Experimentally, GaN (F-43m) has a density of 6.08 g/cm³ (zincblende) and a = 4.49 Å. At the DFT-PBE level, zinc-blende GaN [F-43m] shows a crystallographic density D_x of 5.906 g/cm3, a mean NN distance of 1.970 Å, an a-axis length of 4.549 Å and a mean bond length between the Ga site and its 4 nearest neighbours of 1.970 Å.
According to DFT-PBE, VTaC2 [R-3m] has a crystallographic density D_x of 10.41 g/cm3, a mean NN distance of 2.153 Å, an a-axis length of 3.081 Å, a lattice parameter c of 14.89 Å and a mean bond length between the C site and its 6 nearest neighbours of 2.169 Å.
At the rev-vdW-DF2 level, NiZnO2 [R-3m, No. 166] shows a crystallographic density D_x of 5.599 g/cm3, a mean NN distance of 1.924 Å, an a-axis length of 3.333 Å, a lattice parameter c of 28.87 Å and a mean bond length between the Ni site and its 4 nearest neighbours of 1.970 Å.
According to DFT-PBEsol, Ti2PdCoSi4 [Pm, No. 6] has a crystallographic density D_x of 5.428 g/cm3, a mean NN distance of 2.363 Å, an a-axis length of 5.389 Å, a lattice parameter b of 3.575 Å, a lattice parameter c of 5.930 Å and a β angle of the conventional unit cell of 90.48 deg.
According to DFT-r2SCAN, Fe7Co [Im-3m] (-1% biaxial strain in the (001) plane) has a crystallographic density D_x of 8.130 g/cm3, a mean NN distance of 2.462 Å, a shortest Fe nearest-neighbour distance of 2.462 Å, a largest Fe–ligand distance in the first coordination shell of 2.462 Å and a perpendicular strain ε_⊥ along the (001) normal of 1.387 %.
When HfO2 (phase not stated) is measured, the density is 10.2 g/cm³. According to DFT-PBEsol, HfO2 [Pbcn] has a crystallographic density D_x of 9.691 g/cm3, a mean NN distance of 2.028 Å, an a-axis length of 4.882 Å, a lattice parameter b of 5.696 Å, a lattice parameter c of 5.188 Å and a mean bond length between the Hf site and its 6 nearest neighbours of 2.081 Å.
When VN (Fm-3m) is measured, the density is 6.1 g/cm³ (face-centred cubic) and a = 4.126 Å (cubic face-centred (γ), X-ray diffraction). At the DFT-PBE level, rock salt VN [Fm-3m, No. 225] shows a crystallographic density D_x of 6.178 g/cm3, a mean NN distance of 2.059 Å, an a-axis length of 4.118 Å and a mean bond length between the V site and its 6 nearest neighbours of 2.059 Å.
At the DFT-PBEsol level, FeCoMnNi [Pmmm, No. 47] shows a crystallographic density D_x of 9.145 g/cm3, a mean NN distance of 2.442 Å, an a-axis length of 3.452 Å, a lattice parameter b of 3.454 Å, a lattice parameter c of 3.478 Å and a mean bond length between the Mn site and its 12 nearest neighbours of 2.448 Å.
According to DFT-PBE, PbHfO3 [I4/m, No. 87] has a crystallographic density D_x of 8.094 g/cm3, a mean NN distance of 2.033 Å, an a-axis length of 13.38 Å, a lattice parameter c of 3.974 Å and a mean bond length between the Hf site and its 4 nearest neighbours of 2.015 Å.
According to DFT-PBE, Cs2FeCdSi6N6 [Fm-3m, No. 225] has a crystallographic density D_x of 2.519 g/cm3, a mean NN distance of 2.011 Å, an a-axis length of 12.19 Å and an avg. 1NN shell distance (Si site) of 1.577 Å.
According to DFT-PBE, L12 ScIr3 has a crystallographic density D_x of 16.81 g/cm3, a mean NN distance of 2.789 Å, an a-axis length of 3.945 Å and a mean bond length between the Sc site and its 12 nearest neighbours of 2.789 Å.
According to DFT-PBE, RuSi2 [Fm-3m, No. 225] has a crystallographic density D_x of 5.698 g/cm3, a mean NN distance of 2.460 Å, an a-axis length of 5.681 Å and a mean bond length between the Ru site and its 8 nearest neighbours of 2.460 Å.
At the DFT-r2SCAN level, WSi [Cmmm, No. 65] shows a crystallographic density D_x of 12.29 g/cm3, a mean NN distance of 2.541 Å, an a-axis length of 3.262 Å, a lattice parameter b of 4.504 Å, a lattice parameter c of 3.897 Å and a mean bond length between the W site and its 12 nearest neighbours of 2.767 Å.
At the DFT-PBEsol level, GeSiN2O [Cm, No. 8] shows a crystallographic density D_x of 3.748 g/cm3 and a mean NN distance of 1.712 Å.
At the DFT-PBE level, IrPt3Si4 [Pm] shows a crystallographic density D_x of 12.24 g/cm3, a mean NN distance of 2.425 Å, an a-axis length of 5.547 Å, a lattice parameter b of 3.615 Å, a lattice parameter c of 6.020 Å and a β angle of the conventional unit cell of 90.36 deg.
Experimentally, ZrO2 (phase not stated) has a density of 5.7 g/cm³ (298 K). At the DFT-r2SCAN level, ZrO2 [Pbcn] shows a crystallographic density D_x of 5.474 g/cm3, a mean NN distance of 2.046 Å, an a-axis length of 4.999 Å, a lattice parameter b of 5.718 Å, a lattice parameter c of 5.231 Å and a mean bond length between the Zr site and its 6 nearest neighbours of 2.115 Å.
According to DFT-PBEsol, Al6PAs2Sb3 [Pm, No. 6] has a crystallographic density D_x of 3.856 g/cm3, a mean NN distance of 2.485 Å, an a-axis length of 7.197 Å, a lattice parameter b of 4.159 Å, a lattice parameter c of 10.18 Å and a β angle of the conventional unit cell of 90.06 deg.
According to DFT-PBEsol, TiAlC2 [P4/mmm, No. 123] has a crystallographic density D_x of 4.175 g/cm3, a mean NN distance of 2.138 Å, an a-axis length of 3.023 Å, a lattice parameter c of 4.302 Å and a mean bond length between the Al site and its 6 nearest neighbours of 2.142 Å.
According to DFT-PBE, Cd2SbCl [R-3m, No. 166] has a crystallographic density D_x of 5.711 g/cm3, a mean NN distance of 2.985 Å, an a-axis length of 4.344 Å, a lattice parameter c of 20.39 Å and a mean bond length between the Sb site and its 6 nearest neighbours of 2.937 Å.
At the DFT-r2SCAN level, YCd2InO5 [P6_3/mmc, No. 194] shows a crystallographic density D_x of 6.149 g/cm3, a mean NN distance of 2.173 Å, an a-axis length of 3.625 Å, a lattice parameter c of 24.14 Å and a mean bond length between the Y site and its 6 nearest neighbours of 2.325 Å.
At the DFT-PBEsol level, AgSi2 [I4/mcm, No. 140] shows a crystallographic density D_x of 5.488 g/cm3, a mean NN distance of 2.502 Å, an a-axis length of 6.002 Å, a lattice parameter c of 5.512 Å and a mean bond length between the Ag site and its 10 nearest neighbours of 2.704 Å.
At the DFT-PBE level, IrCoCuAl [F-43m, No. 216] shows a crystallographic density D_x of 11.17 g/cm3, a mean NN distance of 2.545 Å, an a-axis length of 5.878 Å and a mean bond length between the Cu site and its 8 nearest neighbours of 2.545 Å.
According to DFT-PBE, Li4MoO4 [I4/m] has a crystallographic density D_x of 3.282 g/cm3, a mean NN distance of 1.929 Å, an a-axis length of 7.680 Å, a lattice parameter c of 3.220 Å and a mean bond length between the Mo site and its 4 nearest neighbours of 1.927 Å.
According to DFT-r2SCAN, ZnInAlO4 [Imma, No. 74] has a crystallographic density D_x of 5.816 g/cm3, a mean NN distance of 1.970 Å, an a-axis length of 5.903 Å, a lattice parameter b of 6.120 Å, a lattice parameter c of 8.571 Å and a mean bond length between the In site and its 6 nearest neighbours of 2.137 Å.